Calculated properties

Task: estimate the hybrid DFT (HSE06) result for Pb3Cd2S3Te2 (R3m) (+3% uniaxial strain along [1-100], other dimensions held).
Answer: theoretical minimum vertical band gap 1.501 eV, elastic strain energy 2.650 meV/atom and uniaxial normal stress (compression negative) 1.075 GPa

Task: estimate the DFT (r2SCAN) result for fluorite ZrO$_2$.
Answer: theoretical minimum vertical band gap 4.289 eV
In experiments on ZrO2 (monoclinic, P21/c), the smallest direct gap is 5.3 eV (electron energy loss spectroscopy).

Q: What does DFT (LDA) give for Mg$_5$CdTe$_6$ (P3m1)?
A: The theoretical minimum vertical band gap is 1.699 eV.

Task: estimate the hybrid DFT (HSE06) result for UCu2P2O10 (C2/m).
Answer: theoretical minimum vertical band gap 4.015 eV and largest local magnetic moment (spin contribution) 0.788 μB

Task: estimate the GW (G0W0@r²SCAN) result for MgCd2Zn3Te6 (Cm) (-1.5% biaxial strain in the (010) plane).
Answer: theoretical minimum vertical band gap 2.081 eV

Task: estimate the hybrid DFT (HSE06) result for orthorhombic V$_2$O$_5$ (Pmmn) (+1.5% shear strain between [010] and [001]) (remark: doubtful: it relaxed to a cell whose proportions differ from the given one's by over 8%).
Answer: theoretical minimum vertical band gap 4.019 eV, elastic strain energy 0.204 meV/atom and τ$_{shear}$ 0.317 GPa
Measurements on unstrained V2O5 (Pmmn) find a smallest direct gap of 2.3 eV (powder, diffuse reflectance).

Q: What does HSE06+D3(BJ) give for C$_8$H$_{10}$N$_2$O$_6$ (P1)?
A: The theoretical minimum vertical band gap is 4.563 eV.

Q: What does hybrid DFT (HSE06) give for wolframite-type TaGaO$_4$ (+3% biaxial strain in the (001) plane)?
A: The theoretical minimum vertical band gap is 5.284 eV, the elastic strain energy is 20.32 meV/atom and the mean biaxial stress (tension positive) is 9.543 GPa.

Task: estimate the HISS result for ordered SnTe$_{0.25}$S$_{1.75}$ (P3m1) (+1.5% biaxial strain in the (0001) plane).
Answer: theoretical minimum vertical band gap 1.847 eV and hole effective mass (harmonic mean over directions) 0.528 m0

Q: What does PBE0 give for BaAl2O4 (P6322) (+2.4% biaxial strain in the (0001) plane, other dimensions held)?
A: The theoretical minimum vertical band gap is 6.248 eV.
Measurements on BaAl2O4 (P63) find an optical gap of 6.5 eV (roughly, at 10 K, by ultraviolet excitation spectroscopy, on a powder).

Q: What does SCAN give for Ba2SeH2 (I4/mmm)?
A: The theoretical minimum vertical band gap is 2.436 eV.

Task: estimate the hybrid DFT (HSE06) result for Al$_{12}$Ru$_3$Fe (Amm2).
Answer: theoretical minimum vertical band gap 1.243 eV

Task: estimate the hybrid DFT (HSE06) result for TlGeSbBr$_6$ (P312).
Answer: theoretical minimum vertical band gap 2.798 eV

Q: What does hybrid DFT (HSE06) give for K$_2$Sb$_2$SSe$_3$ (P1) (at 2 GPa)?
A: The theoretical minimum vertical band gap is 1.767 eV and the hole effective mass (harmonic mean over directions) is 0.590 m0.

Q: What does PBE0+SOC give for C16H12N8Te2 (P-1)?
A: The theoretical minimum vertical band gap is 3.401 eV.

Q: What does HISS give for Al$_2$Na$_2$As$_3$ (P2$_1$/c)?
A: The theoretical minimum vertical band gap is 2.186 eV.

Q: What does revTPSS give for ZnSnGePAs (P1) (remark: doubtful: the gap is so narrow that the bands may be crossed or inverted)?
A: The theoretical minimum vertical band gap is 0.247 eV.

Task: estimate the evGW0@r²SCAN result for La$_2$BaO$_4$ (Cmcm).
Answer: theoretical minimum vertical band gap 4.193 eV

Task: estimate the hybrid DFT (HSE06) result for CdPb$_5$Se$_6$ (C2/m).
Answer: theoretical minimum vertical band gap 1.258 eV

Q: What does r²SCAN+SOC give for double perovskite TaLa$_2$LiO$_6$ (+3.6% shear strain between [100] and [010])?
A: The theoretical minimum vertical band gap is 4.507 eV.

Task: estimate the TPSS result for SrNa2S2 (P-3m1) (on the lattice of SrAg2S2).
Answer: theoretical minimum vertical band gap 3.547 eV

Q: What does RS-DDH give for TeSe$_3$O (P1)?
A: The theoretical minimum vertical band gap is 1.757 eV.

Task: estimate the rVV10 result for CBr$_3$F (Pnma) (at 6 GPa).
Answer: theoretical minimum vertical band gap 2.958 eV

Q: What does DD-PBE0 give for K$_2$Ge$_2$H$_4$ICl (Pm)?
A: The theoretical minimum vertical band gap is 4.234 eV.

Task: estimate the r²SCAN+D3(BJ) result for TeBr (C2/m) (+3.38% shear strain between [010] and [100]).
Answer: theoretical minimum vertical band gap 1.175 eV

Q: What does hybrid DFT (HSE06) give for TlHg$_2$LiS$_4$ (I-42m)?
A: The theoretical minimum vertical band gap is 1.368 eV.

Task: estimate the hybrid DFT (HSE06) result for a 2D form of HfS$_2$.
Answer: theoretical minimum vertical band gap 3.014 eV

Task: estimate the DD-PBE0 result for PbCaTeO$_6$ (P312) (on the lattice of SrPbTeO6).
Answer: theoretical minimum vertical band gap 3.971 eV

Q: What does r²SCAN+rVV10 give for CdPb$_3$SSe$_3$ (Imm2) (+1% uniaxial strain along [100])?
A: The theoretical minimum vertical band gap is 1.360 eV.

Q: What does hybrid DFT (HSE06) give for M'-type TaLuO$_4$ (-2% biaxial strain in the (100) plane)?
A: The theoretical minimum vertical band gap is 5.884 eV.

Task: estimate the PBEsol+D3 result for wurtzite GaP (P63mc) (+3.38% shear strain between [1-100] and [11-20]).
Answer: theoretical minimum vertical band gap 1.190 eV
When GaP (P63mc) is measured, the band gap is 2.19 eV (nanostructure, film, 10 K, photoluminescence excitation).

Task: estimate the QSGW result for Ba2SnTiO6 (Fm-3m).
Answer: theoretical minimum vertical band gap 5.849 eV